Calculated properties

According to DFT (r2SCAN), LaHfSbO6 (space group P6_322) has a net magnetic moment of 0.00 μB per atom.
According to DFT-PBEsol, Y3Al2C3N (space group R3m) has a formation energy of -0.69 eV per atom.
According to DFT (r2SCAN), potassium calcium bromide (KCaBr3) (space group Pm-3m) has a volume of 36.2 Å³ per atom.
According to DFT (r2SCAN), GdNi4In (space group F-43m) has a density of 9.77 g/cm³, an energy above competing phases of -14 meV/atom, a cohesive energy of 4.51 eV/atom and a states at Fermi level of 0.65 per eV per atom.
According to hybrid DFT (HSE06), Ba3Bi2TeO9 (space group P-3m1) has a volume of 16.6 Å³ per atom. In the lab, Ba3Bi2TeO9 (P-3c1) shows a volume of 16.41 Å³/atom (diffraction).
At the DFT-PBE level, Zr4Os3Cl2 (space group I4/mmm) shows a density of 9.14 g/cm³, an energy above competing phases of 128 meV/atom, a cohesive energy of 6.68 eV/atom and a states at Fermi level of 0.44 per eV per atom.
According to DFT (r2SCAN), MgCoNiGa (space group F-43m) has a volume of 12.6 Å³ per atom.
According to hybrid DFT (HSE06), Bi2TaO5F (space group Cm) has a theoretical band gap of 3.40 eV.
At the hybrid DFT (HSE06) level, Tl5InS3 (space group P3) shows a theoretical least direct gap of 0.55 eV.
According to hybrid DFT (HSE06), HgAu2S2 (space group C2/m) has a theoretical least direct gap of 2.42 eV.
At the an optimally tuned hybrid with spin-orbit coupling level, MoSBr (space group F-43m) shows a theoretical band gap of 1.67 eV.
At the DFT (r2SCAN) level, ScCrO2(OH)2 (space group Fdd2) shows a density of 3.96 g/cm³, an energy above competing phases of 41 meV/atom and a cohesive energy of 5.28 eV/atom.
At the hybrid DFT (HSE06) level, CsTlSr2Cl6 (space group I4/mmm) shows a theoretical band gap of 4.29 eV.
According to DFT (r2SCAN), cubic Cs3Sb (space group Fm-3m) has a volume of 49.0 Å³ per atom.
According to r²SCAN+U, MnVAsO6 (space group P312) has a density of 4.87 g/cm³ and an energy above competing phases of 68 meV/atom.
According to DFT-PBE, Heusler Fe2TiSn (space group Fm-3m) has a density of 8.40 g/cm³, a cohesive energy of 4.83 eV/atom and a states at Fermi level of 0.06 per eV per atom.